PET-OMAD-S (machine-learned potential) predicts that LiLaP2O7 (space group I-4m2) (remark: doubtful: it relaxed to a cell whose proportions differ from the given one's by over 8%) has a volume of 10.9 Å^3/atom.
Stillinger-Weber (force field) predicts that ordered HgSe₀.₈Te₀.₂ (space group I-4m2, #119) has an incompressibility of 49 GPa.
DFT-PBEsol predicts that SrO (space group P63/mmc) (started as wurtzite) has a theoretical direct band gap of 2.618 eV. Experiment gives SrO (Fm-3m) a smallest direct gap of 5.79 eV (at X, at an unstated temperature, by optical measurements, on a single crystal).
PET-OMAD-S (machine-learned potential) predicts that ordered Sn₀.₂Si₀.₈C (space group P3m1, #156) has a lowest q = 0 optical phonon frequency ν_opt (minus sign if imaginary) of 95.05 cm⁻¹.
DFT-r2SCAN predicts that Ti₂ZrMoC₄ (space group C2/m, #12) has an a-axis lattice constant of 10.37 Å, a unit-cell edge length b of 3.136 Å, a c of 5.433 Å, a volumetric mass density of 6.318 g cm⁻³, an average nearest-neighbor distance of 2.178 Å and a conventional unit cell angle β of 100.2 degrees.
DFT-r2SCAN predicts that rock-salt GeSe (space group Fm-3m) has a volume of 22.2 Å^3/atom. Experiment gives GeSe (Pnma) a volume of 22.91 Å³/atom (diffraction).
PBE+D3 predicts that ordered In₀.₂Al₀.₈P₀.₅Sb₀.₅ (space group Cm, #8) (+1.5% uniaxial strain along [010]) has a m_e* of 0.41 m₀.
DFT-PBEsol gives GaInO3 (space group Cm) a volumetric mass density of 6.445 g cm⁻³, an average nearest-neighbor distance of 1.955 Å, an a-axis lattice constant of 12.19 Å, a unit-cell edge length b of 3.179 Å, a c of 6.434 Å and a conventional unit cell angle β of 106.1 degrees.
SevenNet-l3i5 (machine-learned potential) gives ScAuZr₂O₆ (space group I-42m, #121) (remark: without LO-TO splitting) a highest phonon wavenumber at q = 0 (without LO–TO splitting) of 759 cm⁻¹.
DFT-PBEsol gives ordered ZrGe₀.₅Si₀.₅O₄ (space group P-4m2, #115) (+3% biaxial strain in the (100) plane, other dimensions held) an average nearest-neighbor distance of 1.761 Å, a shortest Ge–X distance (X in the first shell) of 1.773 Å and a maximum first-shell bond length around germanium of 1.775 Å.
DFT-r2SCAN predicts that GeSi2 (space group P-3m1) (-2% biaxial strain in the (0001) plane) has a lowest q = 0 optical phonon frequency ν_opt (minus sign if imaginary) of 76.80 cm⁻¹.
SCAN gives VPtTe₄ (space group P-3m1, #164) a density of states within about 0.2 eV of the Fermi energy of 0.562 states/eV per atom, a spin polarization near the Fermi level of 55.78 % and a largest local spin magnetic moment μ_spin of 2.073 μB.